DFT results

[PBEsol] C2Fe3Ni3 (space group P312), 2 + 2 superlattice: mean atomic volume = 9.6 Å³/atom
[r2SCAN] ordered CdSe0.5S0.5 (space group P3m1), 1 + 1 superlattice: mean atomic volume = 27.2 Å³/atom
[SevenNet-0 (machine-learned potential)] MnCoN2 (space group P-4m2), 4 + 4 superlattice: mean atomic volume = 9.7 Å³/atom
[PBEsol] CoMoNbTi (space group P4mm): mean atomic volume = 14.6 Å³/atom
[EAM (force field)] Al3CuPt (space group P2/m), 1 + 1 superlattice (remark: doubtful: it relaxed to a cell whose proportions differ from the given one's by over 8%): mean atomic volume = 15.9 Å³/atom
[PBEsol] ordered Ba0.5Sr0.5Pb2 (space group P21/m), 2 + 2 superlattice: mean atomic volume = 35.1 Å³/atom
[r2SCAN] Al2Ga2Se3STe2 (space group Pm), 2 + 2 superlattice: mean atomic volume = 28.2 Å³/atom
[HSE06] AgCuS4Sc2 (space group P2221), 2 + 2 superlattice: mean atomic volume = 22.7 Å³/atom
[HSE06] AlInB4 (space group Pmmm), 1 + 1 superlattice: mean atomic volume = 10.1 Å³/atom
[MS2] AlCoMn2 (space group F-43m): mean atomic volume = 12.8 Å³/atom
[BLYP] BiInSeTe (space group R3m), 1 + 1 superlattice: mean atomic volume = 36.6 Å³/atom
[PET-OMAD-S (machine-learned potential)] ordered TaMo1.5W1.5 (space group Pmmn), 2 + 2 superlattice: mean atomic volume = 16.0 Å³/atom
[PBEsol] lead telluride (space group P63/mmc): mean atomic volume = 34.0 Å³/atom [observed: PbTe (Fm-3m): volume = 33.73 Å³/atom (diffraction)]
[PET-OMAD-S (machine-learned potential)] AuCuLa2Pt2Zn4 (space group P21/m), 2 + 2 superlattice (remark: doubtful: it relaxed to a cell whose proportions differ from the given one's by over 8%): mean atomic volume = 18.8 Å³/atom
[r2SCAN] Hf4V (space group C2/m): mean atomic volume = 21.0 Å³/atom
[PET-OMat-S (machine-learned potential)] In3Pd2 (space group P-3m1): mean atomic volume = 20.8 Å³/atom
[PBEsol+U] Dy2VAsO8 (space group I-4m2), 1 + 1 superlattice: mean atomic volume = 13.2 Å³/atom
[PBEsol] Ge2NdPt2 (space group I4/mmm): mean atomic volume = 18.7 Å³/atom
[MACE-MPA-0 (machine-learned potential)] Co2FePd8Pt (space group Pm): mean atomic volume = 14.6 Å³/atom
[r2SCAN+D3(BJ)] AuCaCuSn2 (space group P2/c), 2 + 2 superlattice: mean atomic volume = 22.4 Å³/atom
[PET-OMAD-S+D3(BJ) (machine-learned potential)] H2In2SSe (space group P1), 1 + 1 superlattice (remark: doubtful: it relaxed to a cell whose proportions differ from the given one's by over 8%): mean atomic volume = 20.8 Å³/atom
[PET-OMAD-S (machine-learned potential)] CaLaSeTe (space group P4mm), 2 + 2 superlattice: mean atomic volume = 29.2 Å³/atom
[HSE06] NaSe2Yb (space group P63/mmc): mean atomic volume = 25.1 Å³/atom [observed: NaSe2Yb (R-3m): volume = 24.67 Å³/atom (298 K, diffraction)]
[PBEsol] TlRbLi2TeSe (space group Pm), 4 + 4 superlattice: mean atomic volume = 27.2 Å³/atom